1. rhombohedral ordered Ga0.2Al0.8As0.8Sb0.2 [R3m]: DFT (PBEsol) V/N 23.9 Å3/atom
2. monoclinic Ti2NbMoO8 [C2/m], under biaxial strain of -3% in the (010) plane: DFT (r2SCAN) (remark: doubtful) V/N 10.7 Å3/atom
3. zinc-blende TiC: vdW-DF-C09 V/N 13.0 Å3/atom; vs measured: TiC (Fm-3m): volume 10.13 Å³/atom (diffraction)
4. rutile HfO2 [P42/mnm]: r²SCAN+D3(BJ)-ATM V/N 12.5 Å3/atom; vs measured: HfO2 (P21/c): volume 11.53 Å³/atom (diffraction)
5. trigonal LiSbSe2 [P3m1]: DFT (PBEsol) V/N 28.1 Å3/atom
6. MgI2O6 [P3], +0.8% biaxial strain in the (0001) plane: PBE+D3(BJ) V/N 14.2 Å3/atom
7. monoclinic SnIn2Cd3O8 [Cm]: DFT (PBEsol) V/N 14.3 Å3/atom
8. orthorhombic W2VSi6 [Fmmm]: SevenNet-l3i5 (machine-learned potential) V/N 13.4 Å3/atom
9. rock-salt LaSe, 6 GPa: DFT (PBE) V/N 26.4 Å3/atom; vs measured: LaSe (Fm-3m) at ambient pressure: volume 27.60 Å³/atom (diffraction)
10. Nb: DFT-LDA V/N 17.4 Å3/atom; vs measured: volume 18.56 Å³/atom (diffraction)
11. orthorhombic ordered GeS0.75Se0.25 [Imm2]: rev-vdW-DF2 V/N 20.9 Å3/atom
12. tetragonal AlFeLa2O6 [P4/mmm]: MACE-MPA-0 (machine-learned potential) V/N 11.7 Å3/atom
13. rhombohedral HfCdO3 [R3c]: SevenNet-0 (machine-learned potential) V/N 13.1 Å3/atom
14. tetragonal ordered W0.875Mo0.125 [P-4m2], uniaxial [001] strain of -0.8%: DFT (PBE) V/N 16.3 Å3/atom
15. nevskite (BiSe), under biaxial strain of +1.6% in the (0001) plane: GFN1-xTB (tight binding) V/N 26.9 Å3/atom; vs measured: unstrained BiSe (Fm-3m): volume 26.87 Å³/atom (diffraction)
16. tetragonal Ni2LuSi2 [I4/mmm], under biaxial strain of -3% in the (001) plane: DFT (PBEsol) V/N 13.7 Å3/atom
17. monoclinic Bi3SbTe6 [Cm], under biaxial strain of +1% in the (100) plane: GFN1-xTB (tight binding) V/N 30.5 Å3/atom
18. cubic Ga4C [P-43m], 2 GPa: DFT-LDA V/N 14.7 Å3/atom
19. rhombohedral VZrC2 [R-3m]: DFT (PBEsol) V/N 10.7 Å3/atom
20. monoclinic ordered Zn0.5Cd0.5WO4 [P2], uniaxial [100] strain of -0.8%: DFT (r2SCAN) V/N 11.8 Å3/atom
21. tetragonal Al2NiCo [P4/mmm]: PET-OMAD-S (machine-learned potential) V/N 11.5 Å3/atom
22. rhombohedral V2ZrHf2Se10 [R3m]: DFT (PBEsol) V/N 21.1 Å3/atom
23. monoclinic InAlGaB5N8 [Pm], under biaxial strain of -0.75% in the (001) plane: PET-OMAD-S (machine-learned potential) V/N 8.2 Å3/atom
24. Ni, under biaxial strain of -0.5% in the (111) plane: DFT (PBEsol) V/N 10.3 Å3/atom; vs measured: unstrained Ni (Fm-3m): volume 10.94 Å³/atom (diffraction)
25. M'-TaYO4 [P2/c]: DFT (PBE) V/N 12.6 Å3/atom; vs measured: volume 12.22 Å³/atom (diffraction)
26. monoclinic ordered Hf0.25Ti0.75O2 [P2], uniaxial [001] strain of +1%: GFN1-xTB (tight binding) V/N 9.7 Å3/atom
27. tetragonal ZnFe2LiAs2 [P4mm], uniaxial [001] strain of -1%: DFT (PBEsol) V/N 13.8 Å3/atom
28. Ga3PAsSb [Cm]: PBE+D4 V/N 23.7 Å3/atom
29. orthorhombic VNbN2 [Pmma], under biaxial strain of +1.5% in the (010) plane: DFT (PBE) V/N 10.0 Å3/atom
30. orthorhombic NiCoWMn [Fmmm], under biaxial strain of -0.75% in the (001) plane: DFT (r2SCAN) V/N 11.5 Å3/atom
31. orthorhombic ordered Ba0.5Sr0.5ZrO3 [Amm2]: DFT (PBEsol) V/N 14.4 Å3/atom
32. Cd5Hg3S4Se4 [R3m]: PET-OMat-S (machine-learned potential) V/N 28.3 Å3/atom